Simulation summary

YScGaN3 in P3m1, lattice parameters set to YScInN3 values
functional: DFT-PBEsol
mean distance to the nearest neighbour: 2.297 Å
mean distance from the Ga site to its 6 nearest neighbours: 2.272 Å

Ca2ZnN2 in I4/mmm, +1.6% biaxial strain in (001), no Poisson relaxation
functional: DFT-PBEsol
mean distance to the nearest neighbour: 2.043 Å
shortest distance from Zn to its first shell of neighbours: 1.827 Å
longest distance from Zn to its first shell of neighbours: 1.827 Å

graphite (C) in P63/mmc, +1.5% biaxial strain in the (0001) plane, other dimensions held
functional: rev-vdW-DF2
mean distance to the nearest neighbour: 1.446 Å
shortest distance from C to its first shell of neighbours: 1.446 Å
longest distance from C to its first shell of neighbours: 1.446 Å

zinc(II) selenide, +2.4% biaxial strain in (001), no Poisson relaxation
functional: DFT-PBEsol
mean distance to the nearest neighbour: 2.481 Å
shortest distance from Se to its first shell of neighbours: 2.481 Å
longest distance from Se to its first shell of neighbours: 2.481 Å

body-centered cubic elemental rubidium, +2.4% biaxial strain in (111), no Poisson relaxation
functional: DFT-PBEsol
mean distance to the nearest neighbour: 4.826 Å
shortest distance from Rb to its first shell of neighbours: 4.826 Å
longest distance from Rb to its first shell of neighbours: 4.929 Å

VCd3 in I4/mmm, on the lattice of VAl3
functional: DFT-PBEsol
mean distance to the nearest neighbour: 2.643 Å
mean distance from the Cd site to its 12 nearest neighbours: 2.736 Å

CuRh in P-3m1, lattice parameters set to RuRh values
functional: DFT-PBEsol
mean distance to the nearest neighbour: 2.619 Å
mean distance from the Cu site to its 12 nearest neighbours: 2.657 Å

trilithium arsenide in Fm-3m
functional: DFT-r2SCAN
remark: doubtful
mean distance to the nearest neighbour: 2.632 Å
lattice constant a: 6.078 Å
mean distance from the As site to its 8 nearest neighbours: 2.632 Å
measured: a = 6.214 Å (powder X-ray diffraction)

AlAg in P3m1, on the lattice of AlCu
functional: DFT-PBEsol
mean distance to the nearest neighbour: 2.558 Å
mean distance from the Ag site to its 12 nearest neighbours: 2.695 Å

LaAlSi in P-6m2, lattice parameters set to SrAlSi values
functional: DFT-PBEsol
mean distance to the nearest neighbour: 2.757 Å
mean distance from the La site to its 12 nearest neighbours: 3.375 Å

LuCuS2 in P3m1, on the lattice of ScCuS2
functional: DFT-PBEsol
mean distance to the nearest neighbour: 2.310 Å
mean distance from the Lu site to its 6 nearest neighbours: 2.617 Å

rocksalt lithium iodide, +1.5% biaxial strain in (001), no Poisson relaxation
functional: DFT-PBEsol
mean distance to the nearest neighbour: 2.951 Å
shortest distance from I to its first shell of neighbours: 2.951 Å
longest distance from I to its first shell of neighbours: 2.995 Å

InAl2P3 in P3m1, lattice parameters set to GaAl2P3 values
functional: DFT-PBEsol
mean distance to the nearest neighbour: 2.331 Å
mean distance from the In site to its 4 nearest neighbours: 2.440 Å

rock-salt TaC in Fm-3m, +3.6% uniaxial strain along [001], other dimensions held
functional: DFT-PBEsol
mean distance to the nearest neighbour: 2.220 Å
shortest distance from Ta to its first shell of neighbours: 2.220 Å
longest distance from Ta to its first shell of neighbours: 2.300 Å

α-titanium, -2.4% biaxial strain in (0001), no Poisson relaxation
functional: DFT-PBEsol
mean distance to the nearest neighbour: 2.816 Å
shortest distance from Ti to its first shell of neighbours: 2.816 Å
longest distance from Ti to its first shell of neighbours: 2.832 Å

indium(III) phosphide, +1.5% biaxial strain in (111), no Poisson relaxation
functional: DFT-PBEsol
mean distance to the nearest neighbour: 2.560 Å
shortest distance from In to its first shell of neighbours: 2.560 Å
longest distance from In to its first shell of neighbours: 2.572 Å

magnesia, +1.12% shear deformation between [001] and [110]
functional: DFT-PBEsol
mean distance to the nearest neighbour: 2.108 Å
shortest distance from Mg to its first shell of neighbours: 2.108 Å
longest distance from Mg to its first shell of neighbours: 2.108 Å

cubic antiperovskite Ca3NSb, -3% biaxial strain in (111), no Poisson relaxation
functional: DFT-PBEsol
mean distance to the nearest neighbour: 2.546 Å
shortest distance from Ca to its first shell of neighbours: 2.358 Å
longest distance from Ca to its first shell of neighbours: 2.358 Å

gallium(III) arsenide, +1.5% shear deformation between [110] and [001]
functional: DFT-PBEsol
mean distance to the nearest neighbour: 2.456 Å
shortest distance from As to its first shell of neighbours: 2.456 Å
longest distance from As to its first shell of neighbours: 2.472 Å

HgAl2Se4 in I-4, lattice parameters set to HgAl2S4 values
functional: DFT-PBEsol
mean distance to the nearest neighbour: 2.387 Å
mean distance from the Se site to its 3 nearest neighbours: 2.435 Å

α-aluminum trifluoride, lattice parameters set to GaF3 values
functional: DFT-PBEsol
mean distance to the nearest neighbour: 1.825 Å
mean distance from the Al site to its 6 nearest neighbours: 1.825 Å

ScAg2Mg in Fm-3m, lattice parameters set to ScAg2Al values
functional: DFT-PBEsol
mean distance to the nearest neighbour: 2.820 Å
mean distance from the Mg site to its 8 nearest neighbours: 2.820 Å

Pt2Ga3 in P-3m1, lattice parameters set to Pt2Al3 values
functional: DFT-PBEsol
mean distance to the nearest neighbour: 2.503 Å
mean distance from the Ga site to its first shell of neighbours: 2.747 Å

C15 CaIr2, lattice parameters set to YIr2 values
functional: DFT-PBEsol
mean distance to the nearest neighbour: 2.802 Å
mean distance from the Ca site to its 16 nearest neighbours: 3.141 Å

A15-type V3Ge, lattice parameters set to V3Si values
functional: DFT-PBEsol
mean distance to the nearest neighbour: 2.394 Å
mean distance from the Ge site to its 12 nearest neighbours: 2.600 Å

layered alpha-lithium metaaluminate, +2.25% shear deformation between [0001] and [1-100]
functional: DFT-PBEsol
mean distance to the nearest neighbour: 1.951 Å
shortest distance from Li to its first shell of neighbours: 2.066 Å
longest distance from Li to its first shell of neighbours: 2.122 Å

TaNi3 in I4/mmm, lattice parameters set to TaGa3 values
functional: DFT-PBEsol
mean distance to the nearest neighbour: 2.670 Å
mean distance from the Ni site to its 12 nearest neighbours: 2.802 Å

scandium monosulphide in Fm-3m, lattice parameters set to ScSe values
functional: DFT-PBEsol
mean distance to the nearest neighbour: 2.698 Å
mean distance from the S site to its 6 nearest neighbours: 2.698 Å

BeZnSeTe in R3m, -3% biaxial strain in (0001), no Poisson relaxation
functional: DFT-PBEsol
mean distance to the nearest neighbour: 2.284 Å
shortest distance from Se to its first shell of neighbours: 2.182 Å
longest distance from Se to its first shell of neighbours: 2.393 Å

ScAl2N3 in P3m1, ε = +3% along [0001], all other strain components zero
functional: DFT-PBEsol
mean distance to the nearest neighbour: 1.956 Å
shortest distance from N to its first shell of neighbours: 1.933 Å
longest distance from N to its first shell of neighbours: 2.179 Å

rocksalt lanthanum monophosphide in Fm-3m, ε = +1.5% along [001], all other strain components zero
functional: DFT-r2SCAN
mean distance to the nearest neighbour: 3.036 Å
shortest distance from P to its first shell of neighbours: 3.036 Å
longest distance from P to its first shell of neighbours: 3.081 Å

InAuPdCu in P3m1, lattice parameters set to InAuPdSn values
functional: DFT-PBEsol
mean distance to the nearest neighbour: 2.677 Å
mean distance from the Cu site to its 6 nearest neighbours: 2.761 Å